Simulation summary

C14 Laves phase TiCr<sub>2</sub>, (0001)-plane biaxial strain: -3%
functional: r2SCAN
V/N: 12.9 Å3/atom
expt.: unstrained TiCr2 (P63/mmc): volume = 14.05 Å³/atom (diffraction)

SbAlBr<sub>6</sub> in C2/m
functional: PET-OMat-S+D3(BJ) (machine-learned potential)
V/N: 34.4 Å3/atom

WAlO<sub>4</sub> in P2<sub>1</sub>/c
functional: r2SCAN
V/N: 10.1 Å3/atom
expt.: WAlO4 (C2/m): volume = 9.78 Å³/atom (diffraction)

KNi<sub>2</sub>IO<sub>6</sub> in R3
functional: PBEsol
remark: not the ground state; doubtful: the run may have ended in a false, metastable or unconverged electronic or spin state
V/N: 11.9 Å3/atom

HgPb<sub>3</sub>Se<sub>2</sub>Te<sub>2</sub> in Cmmm, (010)-plane biaxial strain: +2.4%
functional: r2SCAN
V/N: 32.0 Å3/atom

Sr<sub>4</sub>Zn<sub>8</sub>SnGeSi<sub>6</sub> in I-42m, at 5 gigapascals
functional: SevenNet-l3i5 (machine-learned potential)
V/N: 18.9 Å3/atom

V<sub>3</sub>W<sub>2</sub>Al in P4/mmm
functional: AM05
V/N: 14.2 Å3/atom

Sr<sub>2</sub>Ni<sub>2</sub>As<sub>2</sub>N in C2/m, uniaxially strained by +1% along [001]
functional: r2SCAN
V/N: 19.0 Å3/atom